Calculated properties

We ran DFT (r2SCAN) on CaCr2P2 [I4/mmm, no. 139] and found that its mean Bader basin volume V_Bader of Ca is 13.7 Å3, its mean Bader basin volume V_Bader of Cr is 12.1 Å3 and its mean Bader basin volume V_Bader of P is 24.3 Å3.

When La2MgPt2 [P4/mbm] is calculated with DFT (r2SCAN), the L* value is 72, the a* value is 11, the yellowness (b*) is 0.00 and the C* is 11.

When RuGa3 [P42/mnm] is calculated with r2SCAN shifted to the HSE06 gap, the n(0) is 4.03, the high-frequency dielectric constant is 16.2, the index of refraction at 589 nm is 4.67, the static electronic birefringence is 0.119, the birefringence at 589 nm is 0.528 and the photon energy at which the direct absorption coefficient reaches 1 μm⁻¹ is 1.29 eV.

We ran DFT (r2SCAN) on Sc4CBi2 [I4/mmm] and found that its ε′(633 nm) is 7.9 and its imaginary part of the relative permittivity at 633 nm is 8.8.

We ran DFT (r2SCAN) on Cs3ReH8 [I-42m, no. 121] and found that its CBM effective mass is 1.30 m0.

We ran DFT (r2SCAN) on Ba2SrMg2In2 [R-3m, no. 166] and found that its L* value is 79, its a* value is 0.00, its yellowness (b*) is 4 and its C* is 4.

We ran r2SCAN+rVV10 on Rb2Pa2PuSe6 [C2/m, no. 12] and found that its formation enthalpy is -1.68 eV per atom.

We ran r2SCAN+rVV10 on C18H26K2N2O4S4 [P-1, no. 2] and found that its hydrostatic pressure coefficient of the energy gap is 8.3 meV/GPa, its calculated band gap volume deformation potential is -0.13 eV, its calculated direct band gap deformation potential ∂E_g,dir/∂ln V is -0.14 eV and its bulk modulus is 16.2 GPa.

We ran DFT (r2SCAN) on LaY2Co4Ga2 [C2/m] and found that its bulk modulus B is 85 GPa.

When BaMnSbF [P4/nmm] is calculated with r2SCAN+rVV10, the shear elastic modulus is 27.6 GPa, the tensile modulus is 69.6 GPa, the Poisson's ratio (μ) is 0.26, the theoretical density is 5.72 g/cm3, the bulk modulus is 47.7 GPa and the elastic anisotropy (universal index) is 0.89.

When La2Be2GeO7 [P-421m, no. 113] is calculated with hybrid DFT (HSE06), the calculated smallest valence-to-conduction band separation at the same k-point is 5.95 eV and the calculated band gap in the presence of spin-orbit coupling is 5.94 eV.

We ran DFT (r2SCAN) on ScNi5Si2 [Immm, no. 71] and found that its elastic modulus c44 is 62.3 GPa, its elastic modulus c55 is 128 GPa and its elastic modulus c66 is 89.4 GPa.

When NaCu2AmF8 [I422, no. 97] is calculated with r2SCAN+U, the Cu–F nearest-neighbor distance is 1.90 Å, the Am–F nearest-neighbor distance is 2.36 Å and the Na–F nearest-neighbor distance is 2.40 Å.

We ran r2SCAN+U on PbCrVO5 [C2/c, no. 15] and found that its magnetic moment per atom is 0.00 Bohr magnetons per atom.

When LaYCo10 [Pmmm, no. 47] is calculated with DFT (r2SCAN), the NN Co–Co separation is 2.38 Å, the Y–Co nearest-neighbor distance is 2.84 Å and the La–Co nearest-neighbor distance is 2.92 Å.

We ran DFT (r2SCAN) on Y7Ni3 [P63mc, no. 186] and found that its magnetization is 0.11 T and its spin polarization P at the Fermi energy is 28 %.

We ran hybrid DFT (HSE06) on defect chalcopyrite manganese gallium selenide and found that its calculated smallest valence-to-conduction band separation at the same k-point is 2.69 eV. In the lab, MnGa2Se4 (I-4) shows a band gap of 2.67 eV (defective chalcopyrite, single crystal, 0 K, temperature-dependent optical absorption).

We ran DFT (r2SCAN) on CaPd(PO4)2 [P-3, no. 147] and found that its bulk modulus B is 72 GPa.

When Nb2Ni3Zn [Fmmm, no. 69] is calculated with DFT (r2SCAN), the mean Bader basin volume V_Bader of Nb is 13.6 Å3, the mean Bader basin volume V_Bader of Ni is 13.1 Å3 and the mean Bader basin volume V_Bader of Zn is 12.6 Å3.

We ran r2SCAN+rVV10 shifted to the HSE06 gap on BaCuAsS4 [I-4] and found that its calculated optical absorption onset relative to E_g is 0.05 eV, its photon energy at which the direct absorption coefficient reaches 10 μm⁻¹ is 2.41 eV, its direct absorption coefficient at 589 nm is 0.76 per μm and its ideal solar cell efficiency for a 0.5 μm thick absorber with direct absorption only is 19.3 %.

When K2MgO2 [Ibam, no. 72] is calculated with DFT (r2SCAN), the average volume per atom is 16.8 Å³/atom.

We ran DFT (r2SCAN) on Ti5VC5 [C2/m] and found that its formation enthalpy is -0.85 eV per atom.

When NbMo5 [C2/m, no. 12] is calculated with DFT (r2SCAN), the electron occupation of the 4d subshell per niobium atom is 4.2, the occupied Nb 4d band center relative to the Fermi level is -2.61 eV, the electron occupation of the 4d subshell per molybdenum atom is 5.2 and the occupied Mo 4d band center relative to the Fermi level is -2.73 eV.

We ran DFT (r2SCAN) on WMoRh [I4mm] and found that its bulk modulus B is 296 GPa.

We ran hybrid DFT (HSE06) on Ba3UHf2O9 [P-3m1] and found that its calculated smallest valence-to-conduction band separation at the same k-point is 2.15 eV.

When KCaMnCl6 [C2/c, no. 15] is calculated with hybrid DFT (HSE06), the magnitude of the largest Mn magnetic moment within atomic spheres is 3.76 μB.

We ran DFT (r2SCAN) on sodium cadmium phosphate (NaCdPO4) [Pnma, no. 62] and found that its shear elastic modulus is 37.5 GPa, its tensile modulus is 98.5 GPa, its Poisson's ratio (μ) is 0.31, its theoretical density is 4.29 g/cm3, its bulk modulus is 87.3 GPa and its elastic anisotropy (universal index) is 0.17.

When Ta3Fe [Pm-3n, no. 223] is calculated with DFT (r2SCAN) (remark: metallic, and in good metals electrons carry most of the heat), the K/μ is 2.10, the longitudinal sound velocity v_L is 4.58 km/s, the transverse elastic wave velocity v_t is 2.47 km/s, the average sound velocity is 2.76 km/s, the Debye characteristic temperature is 323 K and the theoretical minimum κ_L is 0.82 W/(m K).

When Sr2MgGa3Al4 [P-4m2, no. 115] is calculated with DFT (r2SCAN), the unscreened intraband plasma energy is 3.67 eV, the lowest principal unscreened plasma frequency is 1.50 eV, the energy of the lowest-lying plasmon is 12.77 eV, the percentage of solar radiation absorbed by an opaque slab is 41 %, the light transmittance τ_v of a 10 nm layer is 15 % and the spectral extent of optical hyperbolicity is 0.12 eV.

We ran r2SCAN+rVV10 shifted to the HSE06 gap on C6H4BrClO [P21/c] and found that its photon energy at which the direct absorption coefficient reaches 1 μm⁻¹ is 4.48 eV, its calculated optical absorption onset relative to E_g is 0.00 eV, its photon energy at which the direct absorption coefficient reaches 10 μm⁻¹ is 4.71 eV, its direct absorption coefficient at 589 nm is 0.00 per μm and its ideal solar cell efficiency for a 0.5 μm thick absorber with direct absorption only is 0.0 %.

We ran r2SCAN+SOC on strontium zinc oxysulfide (SrZnOS) [Cmc21, no. 36] and found that its spin-splitting energy ΔE (VB) is 0.00 meV and its energy separation of the spin-split conduction bands is 0.00 meV.

We ran r2SCAN+U shifted to the HSE06 gap on Fe9Ti7O24 [P1] and found that its calculated optical absorption onset relative to E_g is 0.73 eV, its photon energy at which the direct absorption coefficient reaches 10 μm⁻¹ is 2.91 eV, its direct absorption coefficient at 589 nm is 0.58 per μm and its ideal solar cell efficiency for a 0.5 μm thick absorber with direct absorption only is 15.0 %.